Task: estimate the GLLB-SC result for SnF2 (space group P41212).
Answer: calculated smallest valence-to-conduction band gap at the same k-point 5.989 eV

Q: What does GW (G0W0 from PBE) give for cubic BaCl2 (space group #225)?
A: The calculated smallest valence-to-conduction band gap at the same k-point is 8.016 eV.

Q: What does HSE06@PBE give for NaAgClBr (space group #160)?
A: The calculated smallest valence-to-conduction band gap at the same k-point is 3.639 eV.

Task: estimate the vdW-DF2 result for PbFCl-type SrFCl.
Answer: calculated smallest valence-to-conduction band gap at the same k-point 5.839 eV

Task: estimate the GW (G0W0 from LDA) result for tetragonal PbTiO3 (space group P4mm).
Answer: calculated smallest valence-to-conduction band gap at the same k-point 4.316 eV

Task: estimate the HSE06@PBE result for ordered SnS0.6Se1.4 (space group #156) (-1.5% (0001) biaxial strain).
Answer: calculated smallest valence-to-conduction band gap at the same k-point 1.614 eV

Q: What does PBE0@PBE give for InAl3O6 (space group R3) (-0.75% biaxial strain in the (10-10) plane)?
A: The calculated smallest valence-to-conduction band gap at the same k-point is 6.049 eV.

Q: What does HSE06@PBE give for ordered GaTe0.5Se0.5 (space group #187)?
A: The calculated smallest valence-to-conduction band gap at the same k-point is 0.749 eV.
Measurements on GaTe0.5Se0.5 (alloy, monoclinic, C2/m) find a band gap of 1.8 eV (nanostructure, photoluminescence).

Task: estimate the GW (G0W0 from PBE) result for InGa3O6 (space group R3) (+1.5% uniaxial strain along [0001]).
Answer: calculated smallest valence-to-conduction band gap at the same k-point 3.812 eV
When In0.5Ga1.5O3 (alloy, monoclinic beta-Ga2O3 type (dominant), C2/m) is measured, the band gap is 4.55 eV (film).

Task: estimate the HSE06@PBE result for bridgmanite (MgSiO3) (space group Pnma) (+0.75% uniaxial strain along [100]).
Answer: calculated smallest valence-to-conduction band gap at the same k-point 7.826 eV
Measurements on unstrained MgSiO3 (enstatite, Pbca) find a band gap of 8.8 eV (300 K, normal-incidence specular reflectance).

Q: What does PBE give for La3YO6 (space group #156) (under uniaxial strain of -1% in the [1-100] direction)?
A: The calculated smallest valence-to-conduction band gap at the same k-point is 3.976 eV.

Q: What does B3LYP give for In3Ga2P3As2 (space group #160)?
A: The calculated smallest valence-to-conduction band gap at the same k-point is 1.095 eV.

Q: What does PBE0 give for ordered InP0.5Sb0.5 (space group #115) (sheared by +3.6% between the [100] and [001] axes)?
A: The calculated smallest valence-to-conduction band gap at the same k-point is 0.883 eV.

Q: What does HSE06 give for Cs2ScInBr6 (space group #225)?
A: The calculated smallest valence-to-conduction band gap at the same k-point is 3.394 eV.

Q: What does HSE06@PBE give for AlBN2 (space group R3m) (-2% biaxial strain in the (0001) plane)?
A: The calculated smallest valence-to-conduction band gap at the same k-point is 5.261 eV.

Q: What does HSE06 give for ScPb2TaS6 (space group #225)?
A: The calculated smallest valence-to-conduction band gap at the same k-point is 0.805 eV.